{"compound": "HgCN2", "space_group": "#14", "method": "r²SCAN+rVV10", "lattice constant a [Å]": 5.481, "unit cell dimension b [Å]": 6.994, "cell length c [Å]": 6.723, "experiment": "a = 5.552 Å (diffraction by Liu et al., on the paper's own axes)"}
{"compound": "RuWV4", "space_group": "#65", "method": "r²SCAN", "lattice constant a [Å]": 4.245, "unit cell dimension b [Å]": 9.042, "cell length c [Å]": 4.248, "density [g/cm3]": 9.954, "mean nearest-neighbor separation [Å]": 2.597, "separation of the closest pair of atoms [Å]": 2.589}
{"compound": "Ni2B", "space_group": "#140", "system": "point defect Mn_Ni, 1 in 16", "method": "r²SCAN", "lattice constant a [Å]": 4.957, "cell length c [Å]": 4.222, "mean dopant–neighbour distance over the 15 closest atoms [Å]": 2.476, "relative change in mean atomic volume [%]": 1.368}
{"compound": "Cd8STe7", "space_group": "Amm2", "method": "r²SCAN", "lattice constant a [Å]": 9.196, "unit cell dimension b [Å]": 9.194, "cell length c [Å]": 12.83}